Simulation summary

rhombohedral Y₄AuTe₃ in R-3m, rhombohedral, temperature: 300
functional: Boltzmann equation in r2SCAN+rVV10
remark: without scattering by electrons; metallic, and in good metals electrons carry most of the heat; the lattice part leaves out scattering by electrons, so may be too high
average lattice thermal conductivity at 300 K (r2SCAN+rVV10): 4.3 W/mK
lattice thermal conductivity along the least conductive direction at 300 K (BTE, r2SCAN): 4.15 W/mK
anisotropy factor κ_lat(max)/κ_lat(min) at T = 300 K from the BTE with the r2SCAN meta-GGA: 1.14

CdGaSbTe in Pca21, temperature: 300
functional: Boltzmann equation in r2SCAN+rVV10
average lattice thermal conductivity at 300 K (r2SCAN+rVV10): 4.2 W/mK
lattice thermal conductivity along the least conductive direction at 300 K (BTE, r2SCAN): 3.99 W/mK
anisotropy factor κ_lat(max)/κ_lat(min) at T = 300 K from the BTE with the r2SCAN meta-GGA: 1.15
mean phonon Γ/ω at 300 K (r2SCAN BTE): 1.40 %
Wigner coherence term as a fraction of the total lattice thermal conductivity at 300 K (r2SCAN, Boltzmann transport): 2.00 %

rhombohedral GdGaCl in R-3m, rhombohedral, temperature: 300
functional: Boltzmann equation in r2SCAN+rVV10
remark: without scattering by electrons or spins; metallic, and in good metals electrons carry most of the heat; the lattice part leaves out scattering by electrons, so may be too high
average lattice thermal conductivity at 300 K (r2SCAN+rVV10): 6.04 W/mK
lattice thermal conductivity along the least conductive direction at 300 K (BTE, r2SCAN): 0.96 W/mK
anisotropy factor κ_lat(max)/κ_lat(min) at T = 300 K from the BTE with the r2SCAN meta-GGA: 8.96

orthorhombic ScSbS₃ in Pnma, orthorhombic, temperature: 300
functional: Boltzmann equation in r2SCAN+rVV10
average lattice thermal conductivity at 300 K (r2SCAN+rVV10): 2.7 W/mK
lattice thermal conductivity along the least conductive direction at 300 K (BTE, r2SCAN): 1.14 W/mK
anisotropy factor κ_lat(max)/κ_lat(min) at T = 300 K from the BTE with the r2SCAN meta-GGA: 4.74
mean phonon Γ/ω at 300 K (r2SCAN BTE): 2.28 %
Wigner coherence term as a fraction of the total lattice thermal conductivity at 300 K (r2SCAN, Boltzmann transport): 7.75 %

orthorhombic InAsSe in Pbam, orthorhombic, temperature: 300
functional: Boltzmann equation in r2SCAN+rVV10
average lattice thermal conductivity at 300 K (r2SCAN+rVV10): 4.4 W/mK
lattice thermal conductivity along the least conductive direction at 300 K (BTE, r2SCAN): 1.01 W/mK
anisotropy factor κ_lat(max)/κ_lat(min) at T = 300 K from the BTE with the r2SCAN meta-GGA: 10.66
mean phonon Γ/ω at 300 K (r2SCAN BTE): 0.80 %
Wigner coherence term as a fraction of the total lattice thermal conductivity at 300 K (r2SCAN, Boltzmann transport): 2.00 %

orthorhombic Zn₂BeO₃ in Cmc2₁, orthorhombic, temperature: 300
functional: Boltzmann equation in r2SCAN+rVV10
average lattice thermal conductivity at 300 K (r2SCAN+rVV10): 20.6 W/mK
lattice thermal conductivity along the least conductive direction at 300 K (BTE, r2SCAN): 18.49 W/mK
anisotropy factor κ_lat(max)/κ_lat(min) at T = 300 K from the BTE with the r2SCAN meta-GGA: 1.20
mean phonon Γ/ω at 300 K (r2SCAN BTE): 0.92 %
Wigner coherence term as a fraction of the total lattice thermal conductivity at 300 K (r2SCAN, Boltzmann transport): 1.13 %

zinc-blende MgTe, temperature: 300
functional: Boltzmann equation in r2SCAN+rVV10
average lattice thermal conductivity at 300 K (r2SCAN+rVV10): 15.23 W/mK
lattice thermal conductivity along the least conductive direction at 300 K (BTE, r2SCAN): 15.23 W/mK
anisotropy factor κ_lat(max)/κ_lat(min) at T = 300 K from the BTE with the r2SCAN meta-GGA: 1.00
mean phonon Γ/ω at 300 K (r2SCAN BTE): 0.83 %
Wigner coherence term as a fraction of the total lattice thermal conductivity at 300 K (r2SCAN, Boltzmann transport): 0.72 %

tetragonal AgZn₂InTe₄ in I-4, tetragonal, temperature: 300
functional: Boltzmann equation in r2SCAN+rVV10
average lattice thermal conductivity at 300 K (r2SCAN+rVV10): 3.7 W/mK
lattice thermal conductivity along the least conductive direction at 300 K (BTE, r2SCAN): 3.58 W/mK
anisotropy factor κ_lat(max)/κ_lat(min) at T = 300 K from the BTE with the r2SCAN meta-GGA: 1.05
mean phonon Γ/ω at 300 K (r2SCAN BTE): 1.74 %
Wigner coherence term as a fraction of the total lattice thermal conductivity at 300 K (r2SCAN, Boltzmann transport): 2.35 %

luzonite (Cu₃AsS₄), temperature: 300
functional: Boltzmann equation in r2SCAN+rVV10
remark: without scattering by electrons
average lattice thermal conductivity at 300 K (r2SCAN+rVV10): 5.65 W/mK
lattice thermal conductivity along the least conductive direction at 300 K (BTE, r2SCAN): 5.16 W/mK
anisotropy factor κ_lat(max)/κ_lat(min) at T = 300 K from the BTE with the r2SCAN meta-GGA: 1.14
lab value: Cu3AsS4 (Pmn21): thermal conductivity = 3.02 W/(m K) (300 K)

monoclinic MgSiAsP in Cc, monoclinic, temperature: 300
functional: Boltzmann equation in r2SCAN+rVV10
average lattice thermal conductivity at 300 K (r2SCAN+rVV10): 18.1 W/mK
lattice thermal conductivity along the least conductive direction at 300 K (BTE, r2SCAN): 16.66 W/mK
anisotropy factor κ_lat(max)/κ_lat(min) at T = 300 K from the BTE with the r2SCAN meta-GGA: 1.21
mean phonon Γ/ω at 300 K (r2SCAN BTE): 0.70 %
Wigner coherence term as a fraction of the total lattice thermal conductivity at 300 K (r2SCAN, Boltzmann transport): 0.00 %

MgZn2P2 in P42/nmc, temperature: 300
functional: Boltzmann equation in r2SCAN+rVV10
average lattice thermal conductivity at 300 K (r2SCAN+rVV10): 2.11 W/mK
lattice thermal conductivity along the least conductive direction at 300 K (BTE, r2SCAN): 2.11 W/mK
anisotropy factor κ_lat(max)/κ_lat(min) at T = 300 K from the BTE with the r2SCAN meta-GGA: 1.00
mean phonon Γ/ω at 300 K (r2SCAN BTE): 3.40 %
Wigner coherence term as a fraction of the total lattice thermal conductivity at 300 K (r2SCAN, Boltzmann transport): 16.00 %

orthorhombic ScAsS in Pnma, orthorhombic, temperature: 300
functional: Boltzmann equation in r2SCAN+rVV10
remark: without scattering by electrons
average lattice thermal conductivity at 300 K (r2SCAN+rVV10): 9.83 W/mK
lattice thermal conductivity along the least conductive direction at 300 K (BTE, r2SCAN): 3.49 W/mK
anisotropy factor κ_lat(max)/κ_lat(min) at T = 300 K from the BTE with the r2SCAN meta-GGA: 3.83